PBEsol, harmonic gives tetragonal Au2Sc (I4/mmm) (element: Au) a PBEsol frequency of the lowest zone-center optical mode (imaginary given as negative) of 98 cm⁻¹, a GGA-PBEsol frequency of the top Gamma-point phonon excluding the LO shift of 217 cm⁻¹, a minimum phonon wavenumber over wave vectors that double the unit cell (DFT-PBEsol, negative when imaginary) of 34 cm⁻¹, a PBEsol frequency of the most unstable phonon mode (negative, or 0 if no mode is unstable) of 0 cm⁻¹, a highest phonon frequency calculated with PBEsol of 267 cm⁻¹ and an average phonon frequency (PBEsol) of 132 cm⁻¹.
PBEsol, harmonic gives cubic Ru2ScSb (Fm-3m) (element: Sb) a PBEsol frequency of the lowest zone-center optical mode (imaginary given as negative) of 188 cm⁻¹, a GGA-PBEsol frequency of the top Gamma-point phonon excluding the LO shift of 262 cm⁻¹, a minimum phonon wavenumber over wave vectors that double the unit cell (DFT-PBEsol, negative when imaginary) of 128 cm⁻¹, a PBEsol frequency of the most unstable phonon mode (negative, or 0 if no mode is unstable) of 0 cm⁻¹, a highest phonon frequency calculated with PBEsol of 312 cm⁻¹ and an average phonon frequency (PBEsol) of 192 cm⁻¹.
PBEsol, harmonic predicts that beta1-NiZn (P4/mmm) (element: Zn) has a PBEsol frequency of the lowest zone-center optical mode (imaginary given as negative) of 224 cm⁻¹, a GGA-PBEsol frequency of the top Gamma-point phonon excluding the LO shift of 267 cm⁻¹, a minimum phonon wavenumber over wave vectors that double the unit cell (DFT-PBEsol, negative when imaginary) of 67 cm⁻¹, a PBEsol frequency of the most unstable phonon mode (negative, or 0 if no mode is unstable) of 0 cm⁻¹, a highest phonon frequency calculated with PBEsol of 279 cm⁻¹ and an average phonon frequency (PBEsol) of 184 cm⁻¹.
PBEsol, harmonic gives rhombohedral Mg2NaKF6 (R3) a PBEsol frequency of the lowest zone-center optical mode (imaginary given as negative) of 32 cm⁻¹, a GGA-PBEsol frequency of the top Gamma-point phonon excluding the LO shift of 503 cm⁻¹, a minimum phonon wavenumber over wave vectors that double the unit cell (DFT-PBEsol, negative when imaginary) of 45 cm⁻¹, a PBEsol frequency of the most unstable phonon mode (negative, or 0 if no mode is unstable) of 0 cm⁻¹, a highest phonon frequency calculated with PBEsol of 569 cm⁻¹ and an average phonon frequency (PBEsol) of 255 cm⁻¹.
PBEsol, harmonic predicts that tetragonal HgMg2Ca2 (I4/mmm) has a PBEsol frequency of the lowest zone-center optical mode (imaginary given as negative) of 76 cm⁻¹, a GGA-PBEsol frequency of the top Gamma-point phonon excluding the LO shift of 210 cm⁻¹, a minimum phonon wavenumber over wave vectors that double the unit cell (DFT-PBEsol, negative when imaginary) of 33 cm⁻¹, a PBEsol frequency of the most unstable phonon mode (negative, or 0 if no mode is unstable) of 0 cm⁻¹, a highest phonon frequency calculated with PBEsol of 215 cm⁻¹ and an average phonon frequency (PBEsol) of 130 cm⁻¹.
PBEsol, harmonic predicts that Li2PbTeO6 (R3) (element: Te) has a PBEsol frequency of the lowest zone-center optical mode (imaginary given as negative) of 143 cm⁻¹, a GGA-PBEsol frequency of the top Gamma-point phonon excluding the LO shift of 690 cm⁻¹, a minimum phonon wavenumber over wave vectors that double the unit cell (DFT-PBEsol, negative when imaginary) of 75 cm⁻¹, a PBEsol frequency of the most unstable phonon mode (negative, or 0 if no mode is unstable) of 0 cm⁻¹, a highest phonon frequency calculated with PBEsol of 716 cm⁻¹ and an average phonon frequency (PBEsol) of 357 cm⁻¹.
PBEsol, harmonic gives Zr3C2 (Fddd) a PBEsol frequency of the lowest zone-center optical mode (imaginary given as negative) of 110 cm⁻¹, a GGA-PBEsol frequency of the top Gamma-point phonon excluding the LO shift of 611 cm⁻¹, a minimum phonon wavenumber over wave vectors that double the unit cell (DFT-PBEsol, negative when imaginary) of 65 cm⁻¹, a PBEsol frequency of the most unstable phonon mode (negative, or 0 if no mode is unstable) of 0 cm⁻¹, a highest phonon frequency calculated with PBEsol of 611 cm⁻¹ and an average phonon frequency (PBEsol) of 335 cm⁻¹.
PBEsol, harmonic predicts that tetragonal HgTlLiTe2 (I-4m2) (element: Tl) has a PBEsol frequency of the lowest zone-center optical mode (imaginary given as negative) of 22 cm⁻¹, a GGA-PBEsol frequency of the top Gamma-point phonon excluding the LO shift of 265 cm⁻¹, a minimum phonon wavenumber over wave vectors that double the unit cell (DFT-PBEsol, negative when imaginary) of 13 cm⁻¹, a PBEsol frequency of the most unstable phonon mode (negative, or 0 if no mode is unstable) of 0 cm⁻¹, a highest phonon frequency calculated with PBEsol of 282 cm⁻¹ and an average phonon frequency (PBEsol) of 102 cm⁻¹.
PBEsol, harmonic gives orthorhombic NaKCs2Te2 (Cmcm) (element: Cs) a PBEsol frequency of the lowest zone-center optical mode (imaginary given as negative) of 30 cm⁻¹, a GGA-PBEsol frequency of the top Gamma-point phonon excluding the LO shift of 183 cm⁻¹, a minimum phonon wavenumber over wave vectors that double the unit cell (DFT-PBEsol, negative when imaginary) of 19 cm⁻¹, a PBEsol frequency of the most unstable phonon mode (negative, or 0 if no mode is unstable) of 0 cm⁻¹, a highest phonon frequency calculated with PBEsol of 192 cm⁻¹ and an average phonon frequency (PBEsol) of 77 cm⁻¹.
PBEsol, harmonic predicts that NaCuSe (P4/nmm) (element: Cu) has a PBEsol frequency of the lowest zone-center optical mode (imaginary given as negative) of 49 cm⁻¹, a GGA-PBEsol frequency of the top Gamma-point phonon excluding the LO shift of 188 cm⁻¹, a minimum phonon wavenumber over wave vectors that double the unit cell (DFT-PBEsol, negative when imaginary) of 31 cm⁻¹, a PBEsol frequency of the most unstable phonon mode (negative, or 0 if no mode is unstable) of 0 cm⁻¹, a highest phonon frequency calculated with PBEsol of 205 cm⁻¹ and an average phonon frequency (PBEsol) of 128 cm⁻¹.
PBEsol, harmonic predicts that hexagonal Li2O2 (P-6m2) has a PBEsol frequency of the lowest zone-center optical mode (imaginary given as negative) of 225 cm⁻¹, a GGA-PBEsol frequency of the top Gamma-point phonon excluding the LO shift of 835 cm⁻¹, a minimum phonon wavenumber over wave vectors that double the unit cell (DFT-PBEsol, negative when imaginary) of 62 cm⁻¹, a PBEsol frequency of the most unstable phonon mode (negative, or 0 if no mode is unstable) of 0 cm⁻¹, a highest phonon frequency calculated with PBEsol of 841 cm⁻¹ and an average phonon frequency (PBEsol) of 389 cm⁻¹. As measured, Li2O2 (P63/mmc) has a highest zone-centre phonon of 790 cm⁻¹ (powder, Raman).
PBEsol, harmonic predicts that Ge2C (I41/amd) (element: Ge) has a PBEsol frequency of the lowest zone-center optical mode (imaginary given as negative) of 54 cm⁻¹, a GGA-PBEsol frequency of the top Gamma-point phonon excluding the LO shift of 593 cm⁻¹, a minimum phonon wavenumber over wave vectors that double the unit cell (DFT-PBEsol, negative when imaginary) of 53 cm⁻¹, a PBEsol frequency of the most unstable phonon mode (negative, or 0 if no mode is unstable) of 0 cm⁻¹, a highest phonon frequency calculated with PBEsol of 598 cm⁻¹ and an average phonon frequency (PBEsol) of 316 cm⁻¹.